Computed values

antiperovskite NNi3Zn, in the unit cell of Mn3ZnN by SCAN -> net magnetic moment 0.00 μB per atom
Bi2Co3In2Pd3 (Pmm2, #25) by PBE -> net magnetic moment 0.25 μB per atom
FeGeO3 (C2/c, #15), -1.5% (001) biaxial strain by HSE03 -> net magnetic moment 0.80 μB per atom
Ni9PdPt2 (P4/mmm, #123) by PBEsol -> net magnetic moment 0.62 μB per atom
KLiMn3S6 (C2), at 12 GPa by PBEsol (remark: doubtful) -> net magnetic moment 0.08 μB per atom
As2BaIrMn (I-4m2, #119) by PBE -> net magnetic moment 0.50 μB per atom
I6K3Mo (Fm-3m, #225) by HSE06@PBE -> net magnetic moment 0.30 μB per atom
Bi2FeO6Sc (R3, #146), +2.25% biaxial (0001) strain at constant perpendicular cell length by HSE06 (remark: not the ground state) -> net magnetic moment 0.50 μB per atom
MoS3SeV (P3m1, #156) by LDA -> net magnetic moment 0.10 μB per atom
CoMnSb6 (C2/m, #12) by r2SCAN -> net magnetic moment 0.25 μB per atom
HfO4V (Cmmm, #65), +1.6% strain along the [100] axis, no transverse cell relaxation by r2SCAN+rVV10 -> net magnetic moment 0.17 μB per atom
Mo2VReS8 (P-6m2), +2% biaxial strain in the (0001) plane, other dimensions held by PBE+D3(BJ) -> net magnetic moment 0.11 μB per atom
NbO4Ti (P4/mmm, #123), uniaxial strain ε = -0.8% along [001] by LDA -> net magnetic moment 0.15 μB per atom
FeO6Sb2Ti (Pmm2, #25) by LAK (remark: not the ground state) -> net magnetic moment 0.40 μB per atom
AlBi2FeO6 (R-3, #148), -2% (0001) biaxial strain by PBEsol -> net magnetic moment 0.50 μB per atom
tetragonal O3RuSr (I4/mcm, #140), +1.6% (001) biaxial strain by PBE+rVV10L -> net magnetic moment 0.34 μB per atom [experiment: unstrained O3RuSr (orthorhombic perovskite, Pnma): saturation moment per atom 0.32 μB (single crystal, magnetization)]
Bi2FeI2Os (P2/m, #10), +3% (100) biaxial strain by PBEsol (remark: doubtful) -> net magnetic moment 0.20 μB per atom
AgF12Mn5 (Cmmm, #65) by PBE+U -> net magnetic moment 1.33 μB per atom
BaSe3V (P6_3/mmc, #194), FM ordering by optB88-vdW -> net magnetic moment 0.17 μB per atom
Cl2Co, 2D form by HSEsol -> net magnetic moment 1.00 μB per atom
BaRuO2Se (P4/mmm), at 15 GPa by PBE (remark: doubtful) -> net magnetic moment 0.32 μB per atom
MnO2Zn (P1, #1) by HSE06 -> net magnetic moment 0.00 μB per atom
NiO (R-3m, #166), uniaxial strain ε = -1.2% along [0001] by PBEsol -> net magnetic moment 0.00 μB per atom
CaO6PbRu2 (I-42m, #121) by PBEsol -> net magnetic moment 0.21 μB per atom
Li2MnO4Si (Fmm2, #42) by MS2 -> net magnetic moment 0.00 μB per atom
FeGeSi (Cmmm, #65) by r2SCAN -> net magnetic moment 0.42 μB per atom
Ca2Fe6O12Sr (P-6, #174) by PBE+U -> net magnetic moment 0.00 μB per atom
Mn5O14Tl3 (P31m, #157) by r2SCAN -> net magnetic moment 0.45 μB per atom
AlCoCu (Imma, #74), P = 8 GPa by PBE -> net magnetic moment 0.28 μB per atom
2H-BaMnO3 (P6_3/mmc, #194), P = 1.5 GPa by PBEsol (remark: not the ground state) -> net magnetic moment 0.60 μB per atom
Bi2MnSe2Te2 (R3m, #160), -2% (0001) biaxial strain by LDA -> net magnetic moment 0.71 μB per atom
Cl2Cu, 2D form by PBE (remark: doubtful) -> net magnetic moment 0.33 μB per atom